W5GeSi9 in Fmm2, -2% biaxial strain in the (001) plane / PBE / lattice parameter a: 4.495 Å / b: 22.47 Å / cell length c: 7.969 Å / calculated density: 10.27 g/cc / average nearest-neighbor distance: 2.591 Å / shortest Si nearest-neighbour distance: 2.578 Å
Sn2PO4Cl in Ama2, ε_biax = +0.8% in the (001) plane / PBEsol / lattice parameter a: 13.18 Å / b: 8.963 Å / cell length c: 4.730 Å / calculated density: 4.372 g/cc / average nearest-neighbor distance: 1.888 Å / shortest O nearest-neighbour distance: 1.539 Å; vs observed: Sn2PO4Cl (Ama2): a = 13.52, b = 8.673, c = 4.74 Å (diffraction, on the paper's own axes)
Y2AgO4 in I4/mmm, P = 16 GPa / PBEsol / lattice parameter a: 3.912 Å / cell length c: 10.85 Å / calculated density: 6.994 g/cc / average nearest-neighbor distance: 2.107 Å / shortest Y nearest-neighbour distance: 2.221 Å / largest Y–ligand distance in the first coordination shell: 2.221 Å
BaPCl in Cc / r2SCAN / lattice parameter a: 9.452 Å / b: 4.836 Å / cell length c: 9.279 Å / calculated density: 3.617 g/cc / average nearest-neighbor distance: 2.563 Å / lattice parameter β (conventional cell): 118.1 deg
RuCoNiSi6 in P3m1 / PBE / lattice parameter a: 3.838 Å / cell length c: 9.700 Å / calculated density: 5.195 g/cc / average nearest-neighbor distance: 2.334 Å / shortest Ru nearest-neighbour distance: 2.405 Å / largest Ru–ligand distance in the first coordination shell: 2.528 Å
ZrSiSe in P4/nmm / PBEsol / lattice parameter a: 3.593 Å / cell length c: 8.373 Å / calculated density: 6.093 g/cc / average nearest-neighbor distance: 2.672 Å; vs observed: a = 3.624, c = 8.36 Å (diffraction), density 5.98 g/cm³ (tetragonal, X-ray density)
GeWO5 in I4mm / PBE / lattice parameter a: 5.104 Å / cell length c: 8.895 Å / calculated density: 4.823 g/cc / average nearest-neighbor distance: 1.823 Å / shortest O nearest-neighbour distance: 1.808 Å / largest O–ligand distance in the first coordination shell: 1.870 Å
TiRu3Al6 in Amm2, P = 5 GPa / PBEsol / lattice parameter a: 4.314 Å / b: 4.310 Å / cell length c: 14.64 Å / calculated density: 6.258 g/cc / average nearest-neighbor distance: 2.543 Å
WMo3S8 in Pmm2, -3% biaxial strain in the (010) plane / PBE+D3(BJ) / lattice parameter a: 3.055 Å / b: 12.21 Å / cell length c: 5.292 Å / calculated density: 6.123 g/cc / average nearest-neighbor distance: 2.382 Å / shortest W nearest-neighbour distance: 2.383 Å
NbVN2 in P3m1 / PBE / lattice parameter a: 3.107 Å / cell length c: 5.722 Å / calculated density: 5.966 g/cc / average nearest-neighbor distance: 1.910 Å / shortest V nearest-neighbour distance: 1.842 Å / largest V–ligand distance in the first coordination shell: 1.941 Å
ordered Si0.5Ge0.5O2 in Cmmm, ε_biax = -1.5% in the (001) plane / PBEsol / lattice parameter a: 5.971 Å / b: 6.037 Å / cell length c: 2.810 Å / calculated density: 5.399 g/cc / average nearest-neighbor distance: 1.795 Å / shortest O nearest-neighbour distance: 1.767 Å
CdAlS2Cl in P2/m / r2SCAN / lattice parameter a: 4.332 Å / b: 3.450 Å / cell length c: 7.794 Å / calculated density: 3.464 g/cc / average nearest-neighbor distance: 2.444 Å / lattice parameter β (conventional cell): 100.5 deg
Ti4NbN5 in R-3m / PBEsol / lattice parameter a: 2.989 Å / cell length c: 36.98 Å / calculated density: 6.172 g/cc / average nearest-neighbor distance: 2.110 Å / shortest Nb nearest-neighbour distance: 2.189 Å / largest Nb–ligand distance in the first coordination shell: 2.189 Å
KHg2 in Imma, [100] axis strained uniaxially by -1.2% / PBE / lattice parameter a: 5.306 Å / b: 8.173 Å / cell length c: 9.509 Å / calculated density: 7.092 g/cc / average nearest-neighbor distance: 3.316 Å / shortest Hg nearest-neighbour distance: 3.127 Å; vs observed: KHg2 (Imma): a = 5.16, b = 8.1, c = 8.77 Å (diffraction, on the paper's own axes); unstrained KHg2 (α, KHg2 type, orthorhombic, Imma): density 7.95 g/cm³
Hf2N in P42/mnm, ε_biax = +1.5% in the (001) plane / PBEsol / lattice parameter a: 5.367 Å / cell length c: 3.197 Å / calculated density: 13.38 g/cc / average nearest-neighbor distance: 2.225 Å / shortest Hf nearest-neighbour distance: 2.225 Å / largest Hf–ligand distance in the first coordination shell: 2.248 Å
GaAlInB5N8 in Pm / PBEsol / lattice parameter a: 4.767 Å / b: 2.783 Å / cell length c: 9.902 Å / calculated density: 4.774 g/cc / average nearest-neighbor distance: 1.626 Å / lattice parameter β (conventional cell): 90.01 deg
PtNi3Al4 in R3 / PBEsol / lattice parameter a: 6.583 Å / cell length c: 8.106 Å / calculated density: 7.846 g/cc / average nearest-neighbor distance: 2.423 Å / shortest Ni nearest-neighbour distance: 2.413 Å / largest Ni–ligand distance in the first coordination shell: 2.885 Å
zircon-type ScPO4 in I41/amd, +0.75% uniaxial strain along [110] / PBEsol / lattice parameter a: 6.596 Å / cell length c: 5.782 Å / calculated density: 3.695 g/cc / average nearest-neighbor distance: 1.647 Å / shortest Sc nearest-neighbour distance: 2.156 Å / largest Sc–ligand distance in the first coordination shell: 2.249 Å; vs observed: unstrained ScPO4 (I41/amd): a = 6.573, c = 5.792 Å (powder X-ray diffraction); unstrained ScPO4 (tetragonal, I41/amd): density 3.7 g/cm³
TiMo6 in Fmmm / PBEsol / lattice parameter a: 3.126 Å / b: 4.461 Å / cell length c: 30.83 Å / calculated density: 9.633 g/cc / average nearest-neighbor distance: 2.695 Å / shortest Mo nearest-neighbour distance: 2.687 Å
Hf2SnSiO8 in I-4m2, ε_biax = +3% in the (001) plane / PBE / lattice parameter a: 6.949 Å / cell length c: 6.304 Å / calculated density: 6.892 g/cc / average nearest-neighbor distance: 1.866 Å / shortest Si nearest-neighbour distance: 1.663 Å / largest Si–ligand distance in the first coordination shell: 1.663 Å
HAsTe3 in R-3, at 2 GPa / PBE+D3(BJ) / lattice parameter a: 7.112 Å / cell length c: 14.98 Å / calculated density: 6.965 g/cc / average nearest-neighbor distance: 2.354 Å / shortest As nearest-neighbour distance: 2.852 Å / largest As–ligand distance in the first coordination shell: 2.908 Å
Sc2Ga2Al3N7 in Cm, ε_biax = -3.6% in the (001) plane / PBEsol / lattice parameter a: 9.045 Å / b: 4.147 Å / cell length c: 6.868 Å / calculated density: 5.327 g/cc / average nearest-neighbor distance: 1.986 Å / shortest Sc nearest-neighbour distance: 2.074 Å
HfZrTi4N6 in C2/m, [001] axis strained uniaxially by +0.8% / r2SCAN / lattice parameter a: 15.92 Å / b: 3.076 Å / cell length c: 5.384 Å / calculated density: 7.300 g/cc / average nearest-neighbor distance: 2.158 Å / shortest Zr nearest-neighbour distance: 2.245 Å
Sc2O3 in R3m, [11-20] axis strained uniaxially by +2.4% / PBEsol / lattice parameter a: 3.372 Å / cell length c: 18.13 Å / calculated density: 3.778 g/cc / average nearest-neighbor distance: 2.038 Å / shortest Sc nearest-neighbour distance: 1.971 Å / largest Sc–ligand distance in the first coordination shell: 2.280 Å; vs observed: unstrained Sc2O3 (cubic, Ia-3): density 3860 kg/m³